At the BEEF-vdW level, HfZrTiIn [Pmmm, orthorhombic] shows a mean atomic volume of 21 Å^3/atom. According to r²SCAN, Ru4CoAl5 [P4/mmm, tetragonal] has a mean atomic volume of 13 Å^3/atom. At the PBEsol level, Cd3SSe2 [Cc, monoclinic] shows a mean atomic volume of 27 Å^3/atom. According to r²SCAN, Ca2CrNbO6 [P21/c, monoclinic] (remark: not the ground state) has a mean atomic volume of 11 Å^3/atom. According to PET-MAD-S 1.6 (machine-learned potential), Sc4CuAu3Ga4 [Pm, monoclinic] has a mean atomic volume of 18 Å^3/atom. At the WC level, NaCd2InS4 [I-42m] shows a mean atomic volume of 25 Å^3/atom. According to HSE06, Ir3RhSn2 [Pmn21] has a mean atomic volume of 16 Å^3/atom. At the PBEsol level, MgTiOs2 [Cmmm, orthorhombic] shows a mean atomic volume of 15 Å^3/atom. At the PBEsol level, Co4Hf2SiGe3 [Amm2, orthorhombic] (remark: doubtful: it relaxed to a cell whose proportions differ from the given one's by over 8%) shows a mean atomic volume of 14 Å^3/atom. According to r²SCAN, CdHgGeTe4 [C2, monoclinic] has a mean atomic volume of 35 Å^3/atom. According to r²SCAN, Cd4ZnSe4Te [C2] has a mean atomic volume of 29 Å^3/atom. At the r2SCAN+D3(BJ)-ATM level, Sr2Pd2In3 [C2/m, monoclinic] shows a mean atomic volume of 25 Å^3/atom. According to PET-OMat-S (machine-learned potential), BaPtAuBiSb [P21/m, monoclinic] has a mean atomic volume of 27 Å^3/atom. According to r²SCAN, Fe3Sn [Pm-3m, cubic] has a mean atomic volume of 14 Å^3/atom. In experiments on Fe3Sn (P63/mmc), the volume is 13.98 Å³/atom (diffraction). According to r²SCAN, Ba5O4 [I4/m, tetragonal] has a mean atomic volume of 24 Å^3/atom. According to PBEsol, Ir3Co4 [I4/mmm] has a mean atomic volume of 12 Å^3/atom. According to PBEsol, BaCa2Pb [Cmcm, orthorhombic] has a mean atomic volume of 39 Å^3/atom. According to LDA, KAg3ZrSe4 [P-43m, cubic] has a mean atomic volume of 28 Å^3/atom. At the PET-OMat-S (machine-learned potential) level, AgSn [I4/m, tetragonal] shows a mean atomic volume of 23 Å^3/atom. At the r²SCAN level, Y4CSn2 [I4/mmm, tetragonal] shows a mean atomic volume of 26 Å^3/atom. According to PBEsol, Sr2Au3 [Cmcm, orthorhombic] has a mean atomic volume of 26 Å^3/atom. According to r²SCAN, W3Mo4 [C2/m, monoclinic] has a mean atomic volume of 16 Å^3/atom. At the PBEsol level, BaCaZn [C2/m, monoclinic] shows a mean atomic volume of 37 Å^3/atom. According to PET-OMat-S (machine-learned potential), K2Sb2STe2Se [P1] has a mean atomic volume of 38 Å^3/atom. According to PBEsol, Pt5PdNi6 [Immm] has a mean atomic volume of 13 Å^3/atom. At the PBEsol level, HfV3Co4Si4 [Pm, monoclinic] shows a mean atomic volume of 12 Å^3/atom. At the PET-OMAD-S (machine-learned potential) level, Au2Sn [I4/mmm, tetragonal] shows a mean atomic volume of 19 Å^3/atom. According to SevenNet-0 (machine-learned potential), La2Zn4InGa [Pmm2] has a mean atomic volume of 22 Å^3/atom. At the LDA level, Mg6SiCTe2 [Fm-3m] shows a mean atomic volume of 20 Å^3/atom. According to r2SCAN+D3(BJ)-ATM, WMoSSe3 [P21/m] has a mean atomic volume of 20 Å^3/atom. According to PBEsol, TiPtGa [P63/mmc, hexagonal] has a mean atomic volume of 15 Å^3/atom. According to Stillinger-Weber (force field), wurtzite ZnTe [P63mc] has a mean atomic volume of 28 Å^3/atom. In the lab, it shows a volume of 27.59 Å³/atom (diffraction).